DFT results

* ScNbPb₄ (I422, no. 97): DFT-PBEsol mean atomic volume 25.1 Å³ per atom
* SnBiF (P6̄m2, no. 187): PET-MAD-S 1.6 (machine-learned potential) mean atomic volume 21.8 Å³ per atom
* YAl₃O₆ (R3, no. 146), +1.6% strain applied along the [0001] axis: DFT-r2SCAN mean atomic volume 9.7 Å³ per atom
* BaSrHfPbO₆ (F4̄3m, no. 216): SevenNet-l3i5 (machine-learned potential) mean atomic volume 15.3 Å³ per atom
* HgGeSe₂ (Pmn2₁, no. 31), +2.4% (001) biaxial strain: PET-MAD-S 1.6+D3(BJ) (machine-learned potential) (remark: doubtful: it relaxed to a cell whose proportions differ from the given one's by over 8%) mean atomic volume 25.7 Å³ per atom
* BaSnCO (P3m1, no. 156), under 4 GPa: DFT-PBE mean atomic volume 20.7 Å³ per atom
* LaAgPb₅ (P4/mmm, no. 123), +1.5% (001) biaxial strain: PET-OMAD-S (machine-learned potential) mean atomic volume 29.2 Å³ per atom
* sylvite (muriate of potash): DFT (LDA) mean atomic volume 27.9 Å³ per atom; vs measured: volume 31.08 Å³/atom (298 K, diffraction)
* ZrWTi₂C₄ (R3̄m, no. 166): MACE-MPA-0 (machine-learned potential) mean atomic volume 11.0 Å³ per atom
* PbSrTi₂O₆ (P4mm, no. 99), +3% strain applied along the [110] axis: rVV10 mean atomic volume 12.7 Å³ per atom
* hcp elemental cadmium (P6₃/mmc, no. 194): DFT-r2SCAN mean atomic volume 22.0 Å³ per atom; vs measured: volume 21.59 Å³/atom (diffraction)
* Pb₃SnTi₂O₉ (P4/mmm, no. 123): DFT-PBEsol mean atomic volume 12.6 Å³ per atom